First-principles data

DFT (r2SCAN) predicts that monoclinic bismuth(III) sulfide (P2₁/c) (remark: doubtful: it includes the strain energy of another functional's geometry) has a ΔH_f of -0.33 eV/atom. Experimentally, Bi2S3 (Pnma) has a formation enthalpy of -143.1 kJ/mol (298 K, tabulated standard enthalpy of formation).